rhombohedral CdMoF$_6$ in R-3, rhombohedral
functional: r2SCANh
magnetic moment: 0.25 μB per atom

Fe2Pd3Ni3 in Pmmm
functional: SevenNet-l3i5 (machine-learned potential)
atomic volume: 13.0 A^3/atom

trigonal Ti$_3$AsO$_2$ in P-3m1, trigonal
functional: HSE06
atomic volume: 11.7 A^3/atom

hexagonal IrNi$_{11}$ in P-62m, hexagonal
functional: r²SCAN
E$_f$: 0.03 eV atom⁻¹

orthorhombic Fe$_5$Sn$_2$Si in Cmmm, orthorhombic
functional: r²SCAN
remark: not the ground state; doubtful: it relaxed to a cell whose proportions differ from the given one's by over 8%
magnetic moment: 1.21 μB per atom

orthorhombic Nb$_2$NiPt in Pmm2, orthorhombic, P = 2 GPa
functional: HSE03+SOC
theoretical bandgap: 0.00 eV

tetragonal Na$_2$AlH$_5$ in P4/mmm, tetragonal, under biaxial strain of +1.2% in the (110) plane
functional: r2SCAN+rVV10
atomic volume: 11.9 A^3/atom

monoclinic Al$_2$BiO$_5$ in C2/c, monoclinic
functional: HSE06
theoretical bandgap: 0.00 eV

tetragonal IrRh$_6$In in P4/mmm, tetragonal
functional: PBEsol+DMFT
largest long-lived d-shell local moment in the paramagnetic state: 0.120 Bohr magnetons
highest instantaneous on-site magnetic moment of the d electrons: 1.315 Bohr magnetons
quasiparticle mass enhancement factor m*/m$_b$: 1.169

monoclinic BaLaFeSnO$_6$ in Pc, monoclinic, antiferromagnetic order between adjacent (001) planes
functional: PBEsol
maximum atom-resolved spin moment: 3.800 Bohr magnetons
relative energy vs. the run started from ferromagnetic order: -73.86 meV per Fe atom

ScInSe2 in R-3m
functional: PBEsol
c$_{44}$: 30.74 GPa
ν$_H$: 0.249
polycrystalline longitudinal elastic wave velocity v$_l$: 3.930 km s⁻¹
S-wave velocity of the polycrystalline material: 2.271 km s⁻¹
Θ$_D$ (elastic): 259.4 K

Pb3STeSe in C2/m, -2.4% biaxial strain in the (100) plane
functional: MACE-MPA-0 (machine-learned potential)
atomic volume: 30.3 A^3/atom

monoclinic InBiS$_2$ in C2/m, monoclinic, P = 6 GPa
functional: optB88-vdW
electronic density of states near the Fermi level (within about 0.2 eV): 0.125 states/eV per atom

monoclinic NaGaAs in C2/m, monoclinic
functional: PBEsol
atomic volume: 23.0 A^3/atom

tetragonal Ti$_4$IrAu in P4/mmm, tetragonal
functional: OFR2
remark: doubtful: the average over energy may be far from the value at the Fermi level itself, and can even change the other way
electronic density of states near the Fermi level (within about 0.2 eV): 0.487 states/eV per atom

PbSiO3 in Amm2
functional: PBEsol+U
orientationally averaged effective hole mass (harmonic average): 0.344 m_0

tetragonal Ca$_3$Ag$_2$Al in P4/mmm, tetragonal
functional: r²SCAN
E$_f$: -0.26 eV atom⁻¹

orthorhombic Hf$_3$PO in Cmcm, orthorhombic
functional: HISS
theoretical bandgap: 0.00 eV

tetragonal Pt$_3$In in I4/mmm, tetragonal, under uniaxial strain of +2.4% in the [110] direction, other dimensions fixed
functional: LDA
electronic density of states near the Fermi level (within about 0.2 eV): 0.873 states/eV per atom
⟨v$_F$⟩: 3.324 10⁵ m/s
strain energy: 8.384 meV/atom
σ$_{uniaxial}$ (tensile > 0): 6.640 GPa

RuNi3Al4 in P4/mmm
functional: PBEsol
atomic volume: 12.1 A^3/atom

monoclinic C$_5$H$_{12}$N$_2$S in P2$_1$/c, monoclinic, P = 2 GPa
functional: MACE-MPA-0+D3(BJ) (machine-learned potential)
remark: without LO-TO splitting
maximum zone-center phonon frequency (no LO-TO splitting): 3192 cm⁻¹

tetragonal IrPt in I4$_1$/amd, tetragonal
functional: HSE06
bulk modulus B: 339 GPa
measured: Ir0.5Pt0.5 (fcc solid solution, Fm-3m): bulk modulus 321 GPa (300 K, synchrotron XRD in diamond anvil cell)

Au3Cu2 in R-3m
functional: PBEsol
electronic density of states near the Fermi level (within about 0.2 eV): 0.303 states/eV per atom
Voigt–Reuss–Hill shear modulus: 30.12 GPa
VRH Young's modulus: 85.27 GPa
c$_{11}$: 226.1 GPa
c$_{12}$: 156.5 GPa
c$_{13}$: 133.9 GPa

trigonal Mg$_3$Zn$_3$S$_4$Te$_2$ in P3m1, trigonal
functional: AM05
CBM effective mass: 0.17 m_0